Computed values

1. TiO2 (titanium dioxide) [P3_221, #154], +2.4% equibiaxial strain in (11-20): Buckingham (force field) volume 21.6 Å³/atom; vs measured: unstrained TiO2 (P42/mnm): volume = 10.41 Å³/atom (diffraction)
2. CuF2, sheet: PBEsol+U electron affinity 5.94 eV
3. AgAl3 [P-6m2]: r²SCAN (remark: doubtful) density of states within about 0.2 eV of the Fermi level 0.418 states/eV per atom, mean Fermi velocity 8.275 10⁵ m/s
4. ilmenite-type magnesium metagermanate [R-3, #148]: GGA-PBEsol density 4.922 g/cm³, mean distance to the nearest neighbour 1.902 Å, lattice constant a 4.962 Å, lattice constant c 13.76 Å, shortest distance from Mg to another atom 2.022 Å; vs measured: density = 4.97 g/cm³ (ilmenite), a = 4.94, c = 13.76 Å (hexagonal, single crystal)
5. half-Heusler ScPdSb [F-43m, #216]: GGA-PBEsol bulk modulus 112 GPa
6. Bi2InSbTe6, 2D slab, both in-plane lattice constants changed by +1%: GGA-PBE mean distance to the nearest neighbour 3.047 Å, height between the outermost atoms 7.373 Å, shortest distance from Sb to its first shell of neighbours 2.966 Å, longest distance from Sb to its first shell of neighbours 3.257 Å
7. W3MoIr2Cu2 [Pm]: r²SCAN density of states within about 0.2 eV of the Fermi level 0.667 states/eV per atom
8. CaLi2Si2 [I4/mmm, #139], 6 GPa: DFT-LDA density of states within about 0.2 eV of the Fermi level 0.287 states/eV per atom